PET-OMat-S (machine-learned potential) run on In4GaP4As [I-4m2], point defect As_In[0] (next to 4 P), 30-atom cell, chemical potentials of the pure elements finished: defect formation energy = 1.7 eV
GGA-PBEsol run on CaIr2SiGe [P4/nmm] finished: density of states within about 0.2 eV of the Fermi energy = 0.479 states/eV per atom, VRH shear modulus G = 46.66 GPa, polycrystalline Young's modulus (Hill) = 127.6 GPa, elastic modulus C11 = 206.8 GPa, elastic modulus C12 = 142.4 GPa, elastic modulus C13 = 130.6 GPa
GAM run on MnAuO3 [P21/m], (100) surface, 17.8 Å film (remark: not the ground state; doubtful: it includes the strain energy of another functional's geometry) finished: E_surf = 1.0 J m⁻²
PBEsol+SOC run on UMnO4 [Imma] (remark: doubtful: the moment doesn't fit the electron count, so bands are partly filled on this k-mesh) finished: theoretical widest gap in the density of states around EF = 0.296 eV, theoretical occupied-unoccupied gap = 0.000 eV
r²SCAN run on ZrNbFe2P2 [Pmn21] finished: ΔEf = -0.9 eV per atom
GGA-PBEsol run on Mg6ZnHgSe6Te2 [Cm] finished: ΔEf = -0.9 eV per atom
r2SCAN+D3(BJ) run on InGaSe3 [C2/m], 2D slab, 1 layer thick finished: cleavage energy = 0.3 J m⁻²
GGA-PBEsol run on Zr2Pd9Zn [P4/mmm] finished: a = 3.949 Å, unit-cell edge length c = 11.70 Å
PBEsol+SOC run on GdPd2In [Fm-3m], (110) surface, 4.8 Å film finished: maximum local spin moment = 6.698 μB, maximum magnitude of the site-projected orbital moment = 0.192 μB
HSE06 run on CaCu4In [F-43m], point defect Ti_Ca, substituted fraction x = 1/4 finished: ΔE_sub = 0.7 eV
MACE-MPA-0 (machine-learned potential) run on La2NTe [P4/nmm] finished: elastic modulus C11 = 67.29 GPa, elastic modulus C12 = 72.83 GPa, elastic modulus C13 = 9.80 GPa, elastic modulus C33 = 99.97 GPa, elastic modulus C44 = 15.02 GPa
r²SCAN run on U2PN2 [P-3m1], Sb substituting for P, 1 in 6 (remark: doubtful: it includes the strain energy of another functional's geometry) finished: ΔE_sub = 1.6 eV
r2SCAN+rVV10 run on Si7C [I-42m], (100) facet, 7.8-Å-thick slab finished: theoretical band gap = 0.0 eV
HISS run on Y2Al3Si2 [C2/m] finished: density of states within about 0.4 eV of the Fermi energy = 0.227 states/eV per atom
HISS run on SrAgTeF [P4/nmm], (100) facet, 4.3-Å-thick slab (remark: doubtful: it includes the strain energy of another functional's geometry) finished: E_surf = 0.5 J m⁻²
HSE06 run on Ga7As2Sb5 [Cm], neutral Sb-on-Ga antisite (site 6 of 7), 42-atom cell finished: theoretical occupied-unoccupied gap = 0.000 eV, net μ_spin per cell = 0.000 μB, maximum local spin moment = 0.000 μB
GGA-PBEsol run on Ta4GaB [P4/mcc] finished: K0 = 225 GPa
r2SCAN+D3(BJ) run on La2PbI2 [R-3m], point defect V_Pb[0], 35-atom cell, chemical potentials of the pure elements finished: defect formation energy = 3.2 eV
GGA-PBEsol run on cubic BaSnO3 [Pm-3m], point defect Ga_Sn, substituted fraction x = 1/8 finished: theoretical widest gap in the density of states around EF = 1.000 eV, theoretical occupied-unoccupied gap = 0.000 eV [expt.: undoped BaSnO3 (cubic perovskite, Pm-3m): band gap 2.95 eV (single crystal, optical transmission)]
HSE06 run on Hf2ZrCo3 [P4/mmm], (110) surface, 6.6 Å film (remark: doubtful) finished: work function φ = 4.0 eV
GGA-PBEsol run on Fe2CoPtNi2 [P4mm], (110) facet, 3.6-Å-thick slab finished: average nearest-neighbor distance ⟨dNN⟩ = 2.390 Å, height difference between the highest and lowest nuclei in the film = 1.931 Å, smallest interatomic separation = 2.342 Å
r²SCAN run on TlF, (010)-cut slab, film thickness ~9 Å finished: theoretical Eg (direct) = 3.876 eV
GGA-PBEsol run on Zr2Pd9Al [P4/mmm], point defect Sc_Zr, substituted fraction x = 1/4 finished: density of states within about 0.4 eV of the Fermi energy = 0.477 states/eV per atom
HSE06 run on Ir3S8 [R-3], point defect P_S (4-fold site), substituted fraction x = 1/24 finished: density of states within about 0.4 eV of the Fermi energy = 0.010 states/eV per atom
HSE06 run on Ru3Co3Ge2Si4 [Amm2], point defect Co_Si[0] (next to 4 Co, 2 Ge, 4 Ru and 4 Si), 36-atom cell, chemical potentials of the pure elements (remark: doubtful: it includes the strain energy of another functional's geometry) finished: defect formation energy = 0.0 eV
mBJ run on InSc2AlO6 [Cm] (remark: doubtful) finished: orientationally averaged effective hole mass (harmonic average) = 4.211 m_e
GGA-PBEsol run on Cs2UI6 [P-3m1], (10-10) facet, 14.3-Å-thick slab (remark: doubtful) finished: theoretical band gap = 0.0 eV
r2SCAN+D3(BJ) run on HfTaS2Se2 [P3m1], point defect S_Se[0] (next to 3 Hf), 24-atom cell, chemical potentials of the pure elements finished: defect formation energy = -0.6 eV
PBEsol+DMFT run on Mn2FeSi [I4/mmm], point defect As_Si, substituted fraction x = 1/8 finished: largest screened d-shell local moment in the paramagnetic phase = 2.523 μB, largest instantaneous d-electron local moment = 2.910 μB
HSE12 run on MnCr2O8, point defect Mn_Cr[0] in a sheet, supercell size: 33 atoms finished: net μ_spin per cell = 10 μB, maximum local spin moment = 2.767 μB
GGA-PBEsol run on Ba2LuWO6 [Fm-3m], Sr substituting for Lu, 1 in 4 finished: density of states within about 0.4 eV of the Fermi energy = 0.286 states/eV per atom
GGA-PBEsol run on Pt5NiAs [Pmmm], Sb substituting for As, 1 in 4 finished: density of states within about 0.4 eV of the Fermi energy = 1.096 states/eV per atom, net μ_spin per cell = 0.000 μB, maximum local spin moment = 0.678 μB